DFT results

MoMn₂P₁₂ (C2/c) by r2SCAN => theoretical E_g (direct) 0.53 eV
GdBi₂O₄Br (P4/mmm) by r2SCAN => theoretical E_g (direct) 1.92 eV, theoretical energy gap including spin-orbit interaction 1.54 eV
Ag₃AsO₄ (silver arsenate) (C2/c) by r2SCAN => theoretical E_g (direct) 0.79 eV [measured: Ag3AsO4 (P-43n): band gap 1.6 eV (powder)]
Ba₄CoTaO₈ (Cmmm) by r²SCAN+U => theoretical E_g (direct) 1.86 eV, theoretical energy gap including spin-orbit interaction 1.80 eV
pyrope (Mg₃Al₂Si₃O₁₂) by r2SCAN => theoretical E_g (direct) 6.09 eV [measured: band gap 8.7 eV (pyrope, 300 K, normal-incidence specular reflectance)]
Cs₂Mg(H₂P₂O₇)₂·2H₂O (P1̄) by r2SCAN => theoretical E_g (direct) 6.18 eV
CsZn₂HP₂O₈ (Cmce) by r2SCAN => theoretical E_g (direct) 4.71 eV
C₄H₉O₃ReS (P2₁2₁2₁) by r²SCAN+rVV10 => theoretical E_g (direct) 2.70 eV, theoretical energy gap including spin-orbit interaction 2.55 eV
Nb3O5 (Cc) by r2SCAN => theoretical E_g (direct) 0.26 eV
SrTb₂O₄ (Pnma) by r2SCAN (remark: 4f levels left out) => theoretical E_g (direct) 4.17 eV
beta-LiUO₂(AsO₄) (P1̄) by r2SCAN => theoretical E_g (direct) 2.66 eV, theoretical energy gap including spin-orbit interaction 2.43 eV
MgAs2 (I4122) by r2SCAN => theoretical E_g (direct) 1.18 eV
PtSnTe (Pca2₁) by r2SCAN => theoretical E_g (direct) 0.25 eV, theoretical energy gap including spin-orbit interaction 0.00 eV
CaSnTeO₆ (P312) by r2SCAN => theoretical E_g (direct) 3.75 eV, theoretical energy gap including spin-orbit interaction 3.45 eV
Mn₂SiSe₄ (Pnma) by r2SCAN => theoretical E_g (direct) 1.09 eV
NaGaCl4 (P212121) by r²SCAN+rVV10 => theoretical E_g (direct) 5.01 eV
SrCd₂As₂ (P3̄m1) by r²SCAN+rVV10 => theoretical E_g (direct) 0.69 eV
KCrF3 (C2/m) by r²SCAN+U => theoretical E_g (direct) 2.13 eV
Sc2SiO5 (I41/amd) by r2SCAN => theoretical E_g (direct) 3.33 eV
α-silver antimony sulfide (C2/c) by r2SCAN => theoretical E_g (direct) 1.76 eV, theoretical energy gap including spin-orbit interaction 1.57 eV [measured: band gap 1.7 eV (miargyrite)]
Ba2Cu2HfS5 (C2/m) by r2SCAN => theoretical E_g (direct) 0.66 eV, theoretical energy gap including spin-orbit interaction 0.41 eV
SrCaAg2P2 (P-3m1) by r2SCAN => theoretical E_g (direct) 0.60 eV
W₂MoSe₄S₂ (P3m1) by r²SCAN+rVV10 => theoretical E_g (direct) 0.87 eV, theoretical energy gap including spin-orbit interaction 0.62 eV
Li₂EuSiO₄ (P3₁21) by r2SCAN => theoretical E_g (direct) 0.28 eV